First-principles data

When C$_{7}$H$_{11}$NO$_{4}$ (space group P2$_{1}$, monoclinic) is calculated with r2SCAN+rVV10 (remark: doubtful), the electron effective mass m* is 3.52 m_0.

When In$_{2}$Ga$_{2}$Te$_{5}$Se (space group P1, triclinic) is calculated with AM05, the electron effective mass m* is 0.11 m_0.

When Al5GaP5As (space group Pmm2) is calculated with SCAN+rVV10, the electron effective mass m* is 0.32 m_0.

We ran HSEsol on YMg$_{2}$SbO$_{6}$ (space group R3, rhombohedral) (under +3.6% shear between [0001] and [1$\bar{1}$00]) and found that its electron effective mass m* is 0.42 m_0.

We ran mBJ on Mg$_{2}$SrSb$_{2}$O$_{8}$ (space group R$\bar{3}$, rhombohedral) and found that its electron effective mass m* is 0.54 m_0.

When scandium thiophosphate (space group P$\bar{1}$, triclinic) (ε$_{biax}$ = -1.5% in the (001) plane) is calculated with LDA, the electron effective mass m* is 0.97 m_0.

When ordered Ga$_{0.625}$Al$_{0.375}$As (space group R3m, rhombohedral) is calculated with r²SCAN, the electron effective mass m* is 0.08 m_0.

When Ga$_{2}$CdZnCu$_{2}$S$_{6}$ (space group P1, triclinic) (+2.4% (001) biaxial strain, out-of-plane dimension fixed) is calculated with r²SCAN, the electron effective mass m* is 0.15 m_0.

We ran r²SCAN on LaTaO4 (space group Pbca) (+2.4% biaxial strain in the (001) plane, other dimensions held) and found that its electron effective mass m* is 0.88 m_0.

We ran TASK on Al$_{2}$TeO$_{6}$ (space group P$\bar{3}$1m, trigonal) and found that its electron effective mass m* is 0.41 m_0.

We ran PBEsol on ScCa$_{2}$BaO$_{4}$F (space group I4/mcm, tetragonal) and found that its electron effective mass m* is 0.86 m_0.

When C$_{8}$H$_{6}$I$_{4}$ (space group P$\bar{1}$, triclinic) (pressurized to 6 GPa) is calculated with HSE06+D3(BJ), the electron effective mass m* is 1.58 m_0.

We ran PBEsol on the cadmium titanium oxide Cd$_{6}$TiO$_{8}$ (space group Fm$\bar{3}$m, cubic) (pressurized to 2 GPa) (remark: doubtful: the gap is so narrow that the bands may be inverted) and found that its electron effective mass m* is 0.19 m_0.

We ran r²SCAN on 2H-CuScO$_{2}$ (space group P6$_{3}$/mmc, hexagonal) (-0.75% uniaxial strain parallel to [0001]) and found that its electron effective mass m* is 0.97 m_0.

When C$_{12}$O$_{12}$Ru$_{4}$S$_{4}$ (space group I$\bar{4}$3m, cubic) is calculated with r2SCAN+rVV10 (remark: doubtful), the electron effective mass m* is 3.47 m_0.

We ran SG4 on the sodium zinc fluoride Na$_{2}$ZnF$_{4}$ (space group I4/mmm, tetragonal) and found that its electron effective mass m* is 0.54 m_0.

When the scandium indium nitride Sc$_{4}$In$_{3}$N$_{7}$ (space group I4/mmm, tetragonal) (ε$_{biax}$ = -0.5% in the (001) plane) is calculated with PBEsol, the electron effective mass m* is 0.28 m_0.

When InAg$_{3}$P$_{2}$O$_{8}$ (space group C2/m, monoclinic) (ε$_{biax}$ = +1.5% in the (001) plane) is calculated with AK13, the electron effective mass m* is 0.48 m_0.

When ZrAg$_{3}$KSe$_{2}$S$_{2}$ (space group Cmm2, orthorhombic) is calculated with PBEsol, the electron effective mass m* is 0.27 m_0.

We ran r2SCAN+D4 on Bi2S3 (space group P21/m) (on the lattice of Bi2Se3) (remark: doubtful) and found that its electron effective mass m* is 0.25 m_0. In the lab, Bi2S3 (Pnma) shows an electron mass of 0.76 m_e (polycrystal, 3.4e+19 carriers per cm³, 295 K).

We ran vdW-DF3-opt2 on Ba3Mg2Cu2Sb4 (space group P-3m1) (remark: doubtful: the gap is so narrow that the bands may be inverted) and found that its electron effective mass m* is 0.58 m_0.

We ran r²SCAN on cadmium aluminate (space group P2$_{1}$/m, monoclinic) (ε$_{biax}$ = -2% in the (001) plane) and found that its electron effective mass m* is 0.40 m_0.

We ran PBEsol on Zn$_{2}$AlSbO$_{6}$ (space group R3, rhombohedral) (at the lattice parameters of ScZn$_{2}$SbO$_{6}$) and found that its electron effective mass m* is 0.21 m_0.

When BaCaTi2O6 (space group Amm2) (-3% biaxial strain in the (010) plane) is calculated with PBEsol (remark: doubtful: the result may have an error that comes from the set-up or the analysis), the electron effective mass m* is 0.73 m_0.

When MgNa$_{2}$Br$_{2}$Cl$_{2}$ (space group I4/mmm, tetragonal) is calculated with HSE06, the electron effective mass m* is 0.35 m_0.

We ran r²SCAN on Al$_{7}$N$_{2}$P$_{5}$ (space group I$\bar{4}$m2, tetragonal) and found that its electron effective mass m* is 0.30 m_0.

When GaAl2As3 (space group P3m1) (+2.4% biaxial strain in the (0001) plane) is calculated with r²SCAN, the electron effective mass m* is 0.12 m_0.

We ran r²SCAN on Lu3CuO6 (space group P-1) (+1.5% uniaxial strain along [010]) and found that its electron effective mass m* is 1.69 m_0.

When 3R-WS2 (space group R3m) (+4.5% shear strain between [1-100] and [11-20]) is calculated with HSE06+D3 (remark: doubtful), the electron effective mass m* is 0.54 m_0.

We ran GLLB-SC on baddeleyite-type titanium dioxide (space group P2$_{1}$/c, monoclinic) ([010] axis strained by +3%, remaining dimensions unchanged) (remark: doubtful) and found that its electron effective mass m* is 2.08 m_0. In the lab, unstrained TiO2 (anatase, I41/amd) shows an electron mass of 1 m_e (smallest effective mass, slightly oxygen-deficient).

We ran r2SCAN+D3(BJ) on C$_{4}$S$_{6}$ (space group P2$_{1}$/c, monoclinic) (pressurized to 1.5 GPa) (remark: doubtful) and found that its electron effective mass m* is 1.09 m_0.

We ran r2SCAN+D3(BJ) on 2H-SnS2 (space group P-3m1) and found that its electron effective mass m* is 0.43 m_0.